Calculated properties

When ordered Si₀.₅Ge₀.₅(10-10) surface [R-3m, no. 166] (H-capped slab of thickness 3.4 Å) is calculated with DFT (PBEsol), the CBM depth below vacuum is 2.9 eV.
Experimentally, CaMgSi (Pnma) has a volume of 22.93 Å³/atom (296 K, diffraction). We ran DFT (PBEsol) on CaMgSi [F-43m] and found that its mean atomic volume is 25 Å³ per atom.
When TiSi₃C₄(11-20) surface [P3m1, no. 156] (4.7 Å thick film) is calculated with PET-OMAD-S (machine-learned potential), the surface energy σ is 2.4 J m-2.
When a two-dimensional crystal of ordered WSe₀.₅Te₁.₅ [Pm, no. 6] (number of layers: 1) is calculated with optB88-vdW (remark: doubtful: the gap is so narrow that the bands may be crossed or inverted), the computed band gap is 0.1 eV.
In experiments on GaTe (P63/mmc), the smallest direct gap is 1.45 eV (film, optical transmission). We ran HSE06 hybrid DFT on a two-dimensional crystal of ε-GaTe (3 layers thick) and found that its computed minimum vertical band gap is 1.590 eV.
We ran HSE06 hybrid DFT on the V(S)⁰ defect in 2H-MoS₂ (+2% biaxial strain in the (0001) plane, 24-atom supercell) and found that its computed max. energy gap near E_F is 0.484 eV and its computed HOMO-LUMO gap is 0.484 eV.
When ordered Hf₀.₅Ti₀.₅Si₂(110) surface [F222, no. 22] (8.5 Å thick film) is calculated with PET-OMat-S (machine-learned potential), the surface energy σ is 1.9 J m-2.
We ran DFT (PBE) on the (100) surface of LuTiO3Cl [C2/m] (14.3 Å film) and found that its computed band gap is 1.4 eV.
When SiO2 (quartz, P3121) is measured, the mean surface energy is 0.78 J/m² (powder). We ran r2SCAN meta-GGA on alpha-quartz SiO₂(0001) surface [P3₁21, no. 152] (9.1 Å thick film) (remark: doubtful: it includes the strain energy of another functional's geometry) and found that its surface energy σ is 2.6 J m-2.
When a two-dimensional crystal of WMo₃SSe₇ [Cm, no. 8] (number of layers: 1) is calculated with PBE+D3(BJ), the computed band gap is 1.5 eV.
In the lab, bulk MgO (rocksalt, Fm-3m) shows a band gap of 7.77 eV (300 K). We ran PBE0@PBE on MgO(110) surface (9.0 Å thick film) and found that its computed band gap is 4.3 eV.
When NbWMo₂Te₈ [P-6m2, no. 187] is calculated with PET-MAD-S 1.6 (machine-learned potential) (remark: doubtful: it includes the strain energy of another functional's geometry), the energy relative to the composition-weighted average of WMoTe₄ and NbMoTe₄ in their P-6m2 forms is 1.114 meV/atom.
When Li₂VO₂F [C2/m, no. 12] is calculated with r²SCAN+D3(BJ), the heat of formation is -2.7 eV per atom.
When the Sn(Te)⁰ defect (next to 3 Cd) in CdSnGe₂Te₂ [R3m, no. 160] (24-atom supercell) is calculated with PBE+D3(BJ), the DOS within ~0.4 eV of E_F is 0.263 states/eV per atom.
We ran AM05 on ZrAl₂Ru₃ [P-3m1, no. 164] and found that its DOS within ~0.4 eV of E_F is 0.601 states/eV per atom.
We ran PET-OMat-S (machine-learned potential) on As substituting for P (3-fold site) in Au2P3 [C2/m] (1 in 18) and found that its energy of substitution is 0.2 eV.
We ran SevenNet-0 (machine-learned potential) on the (010) surface of Ga2Al2N3As [Cm] (8.4 Å film) and found that its surface energy σ is 0.3 J m-2.
We ran HSE06@PBE on the Zr(Hf) defect (site 2 of 2) in Hf₂GeSiO₈ [I-4, no. 82] (1-in-4 replacement) and found that its computed max. energy gap near E_F is 6.187 eV and its computed HOMO-LUMO gap is 6.187 eV.
When ordered Sn₀.₂₅Si₀.₇₅(11-20) surface [R3m, no. 160] (H-capped slab of thickness 6.1 Å) is calculated with HSEsol, the computed band gap is 2.0 eV.
When the V(Ge)⁰ defect (6-fold site) in SnGeSiN₄ [Cm, no. 8] (28-atom supercell) is calculated with TPSS, the M_tot per cell is 0.047 μB and the largest atomic spin magnetic moment is 0.337 μB.
We ran DFT-LDA on PbTe(110) surface [Fm-3m, no. 225] (4.5 Å thick film) and found that its surface energy σ is 0.3 J m-2.
When a two-dimensional crystal of ordered Bi₂Te₁.₅S₁.₅ is calculated with DFT (PBE), the heat of formation is -0.2 eV per atom.
When a neutral Li interstitial in Li2HfWO6 [R3] (40-atom cell, from the pure elements) is calculated with DFT-LDA (remark: doubtful: it includes the strain energy of another functional's geometry), the E_form is -1.3 eV.
When Y2O3 (cubic, Ia-3) is measured, the mean surface energy is 1.66 J/m² (surface enthalpy). We ran optB88-vdW on Y₂O₃(001) surface [P-42₁c, no. 114] (5.9 Å thick film) (remark: doubtful: it includes the strain energy of another functional's geometry) and found that its surface energy σ is 1.4 J m-2.
We ran PET-OMAD-S (machine-learned potential) on BSb(110) surface [F-43m, no. 216] (9.2 Å thick film) and found that its surface energy σ is 1.3 J m-2.
We ran DFT (PBEsol) on PtNiCu₂ [C2/m, no. 12] and found that its frequency of the lowest Γ-point optical mode (negative values denote imaginary frequencies) is 113.8 cm⁻¹.
When PdTe₂ [C2/m, no. 12] is calculated with WC, the DOS within ~0.4 eV of E_F is 0.467 states/eV per atom.
We ran DFT-LDA on InGaO₃(0001) surface [R-3, no. 148] (14.0 Å thick film) and found that its ionization potential (IP) is 6.4 eV.
When SrVN₂(010) surface [P2₁/c, no. 14] (7.3 Å thick film) is calculated with DFT (PBEsol), the computed band gap is 0.0 eV.
We ran DFT (PBE) on the Co(Ni) defect in PtNiSi₂ [Pmc2₁, no. 26] (1-in-8 replacement) and found that its a-axis length is 3.469 angstrom, its unit-cell edge length b is 5.862 angstrom, its length of lattice vector c is 5.399 angstrom, its ⟨d_NN⟩ (dopant site, 10-fold coordination) is 2.528 angstrom and its change in average atomic volume is -0.331 %.
We ran DFT (PBE) on the (11-20) surface of WC-type NbN [P-6m2] (5.9 Å film) and found that its surface energy σ is 2.8 J m-2.
When CoNiSi₂(001) surface [P2₁, no. 4] (4.4 Å thick film) is calculated with AM05, the DOS within ~0.2 eV of E_F is 0.579 states/eV per atom.